We ran PET-MAD-S 1.6 (machine-learned potential) on Ge-III and found that its bulk modulus is 56 GPa. Measurements on it find a bulk modulus of 76 GPa (Ge-III, st12, pressure derivative fixed at 5, compression). We ran GGA-PBE on Cd<sub>2</sub>Ba<sub>3</sub>As<sub>4</sub> in C2/m, #12 and found that its volume is 30.6 Å³ per atom. Experiment gives it a volume of 29.56 Å³/atom (296 K, diffraction). We ran PET-OMat-S (machine-learned potential) on Rh<sub>3</sub>La in R-3m, #166 (external pressure of 12 GPa) and found that its volume is 17.1 Å³ per atom. Measurements on Rh3La (R-3m) at ambient pressure find a volume of 18.06 Å³/atom (diffraction). When Sr3Hf2NbO9 in P-3m1 is calculated with GGA-PBEsol, the density is 7.036 g/cm³, the mean distance to the nearest neighbour is 2.190 Å, the lattice constant a is 5.757 Å, the lattice constant c is 7.045 Å and the mean distance from the Nb site to its 6 nearest neighbours is 2.005 Å.